Within DFT (PBE), orthorhombic KRb3Ni2O4 (space group Amm2) (+2.4% biaxial strain in the (001) plane) is found to have a unit-cell parameter a of 6.077 Å, a lattice parameter b of 6.083 Å, a lattice parameter c of 12.92 Å, a D_calc of 3.316 g/cm^3, an average nearest-neighbor distance of 2.148 Å and a d_min(O–first shell) of 1.697 Å.
orthorhombic Pb2Zr2Se3Te3 (space group Amm2) was studied in MACE-MPA-0 (machine-learned potential) (remark: doubtful: it includes the strain energy of another functional's geometry), where its formation energy equals -0.72 eV per atom.
Within MACE-MPA-0 (machine-learned potential), half-Heusler LuAuSn (at 1 GPa) is found to have a mean atomic volume of 24.1 A^3/atom. Measurements on LuAuSn (F-43m) at ambient pressure find a volume of 23.58 Å³/atom (diffraction).
tetragonal V2MnNi (space group P4/mmm) was studied in r2SCAN meta-GGA (remark: doubtful: it includes the strain energy of another functional's geometry), where its formation energy equals -0.05 eV per atom.
Within PET-MAD-S 1.6 (machine-learned potential), orthorhombic Pb5Ge2Si5 (space group Pmm2) (remark: without LO-TO splitting) is found to have a highest phonon wavenumber at q = 0 (without LO–TO splitting) of 412 cm⁻¹.
Mg5ZnO6 (space group P2/m) (-3.6% uniaxial strain along [001]) was studied in PBE+D3, where its mean atomic volume equals 9.5 A^3/atom.
Within PBE+D3(BJ), rhombohedral InGaTe2 (space group R3m) is found to have a lowest zone-centre optic mode frequency (negative when imaginary) of 38.24 cm⁻¹.
cubic CoPdSi (space group F-43m) was studied in PET-OMat-S (machine-learned potential), where its formation energy equals -0.41 eV per atom.
Within PBE+D3(BJ), PbTiN2 (space group P3m1) is found to have a unit-cell parameter a of 3.334 Å, a lattice parameter c of 7.091 Å, a D_calc of 6.888 g/cm^3 and an average nearest-neighbor distance of 2.014 Å.
B2 NiTi was studied in r2SCAN meta-GGA, where its formation energy equals -0.33 eV per atom. When it is measured, the formation enthalpy is -15.9 kcal/mol (CsCl type, 298 K).
rhombohedral PbMgS2 (space group R3m) (at 6 GPa) was studied in DFT-LDA, where its unit-cell parameter a equals 3.835 Å, its lattice parameter c equals 22.65 Å, its D_calc equals 5.107 g/cm^3, its average nearest-neighbor distance equals 2.433 Å, its d_min(Pb–first shell) equals 2.664 Å and its maximum distance from Pb to its first-shell neighbors equals 2.664 Å.
monoclinic Sr3Nb2S7 (space group C2/m) was studied in optB88-vdW (remark: doubtful: it includes the strain energy of another functional's geometry), where its formation energy equals -1.78 eV per atom.
orthorhombic Al2TaNbO8 (space group Pnc2) (-0.75% biaxial strain in the (100) plane) was studied in MACE-MPA-0 (machine-learned potential), where its mean atomic volume equals 10.3 A^3/atom.
Within DFT (PBEsol), tetragonal Cs2Pb2Cl3Br3 (space group P-4m2) (at 4 GPa) is found to have an orientationally averaged effective hole mass (harmonic average) of 0.134 mₑ.
Mo3Ir (space group Pm-3n) (-1.5% biaxial strain in the (110) plane) was studied in PET-OMat-S (machine-learned potential), where its elastic strain energy equals 7.466 meV/atom and its direction-averaged in-plane stress σ_ip (positive for tension) equals -5.267 GPa.
Within MACE-MPA-0+D3(BJ) (machine-learned potential), InGaPSb (space group P3m1) (-2.4% biaxial strain in the (0001) plane) (remark: without LO-TO splitting) is found to have a highest phonon wavenumber at q = 0 (without LO–TO splitting) of 344 cm⁻¹.
orthorhombic Ba2ZnBi2 (space group Ibam) (+3% biaxial strain in the (010) plane) was studied in HSE06@PBE (remark: doubtful: the step to a band edge, which was taken from another method's bands, may not hold here), where its calculated lowest direct bandgap equals 0.759 eV.
2H-SnS2 (space group P-3m1) was studied in DFT-LDA, where its mean atomic volume equals 21.4 A^3/atom.
Within DFT-LDA, tetragonal HfVN2 (space group P4/mmm) (spins ferromagnetic) (remark: doubtful: it includes the strain energy of another functional's geometry) is found to have a formation energy of -1.65 eV per atom.
Within SevenNet-l3i5 (machine-learned potential), orthorhombic Hf3Zr2N5 (space group Immm) is found to have a lowest zone-centre optic mode frequency (negative when imaginary) of 86.23 cm⁻¹.
monoclinic TaVO5 (space group P21/m) (+2.4% biaxial strain in the (001) plane) was studied in PBE+D3(BJ), where its elastic strain energy equals 10.53 meV/atom and its direction-averaged in-plane stress σ_ip (positive for tension) equals 5.813 GPa.
tetragonal BaAl2HfO6 (space group P4/mmm) was studied in PET-OMat-S (machine-learned potential), where its mean atomic volume equals 10.7 A^3/atom.
Within LDA (VWN), tetragonal Mg2CdZnO4 (space group P4/mmm) (+3% biaxial strain in the (001) plane, other dimensions held) is found to have a calculated bandgap of 0.00 eV.
Within DFT (PBEsol), rhombohedral Sc2InGaO6 (space group R3) is found to have a mean atomic volume of 11.4 A^3/atom.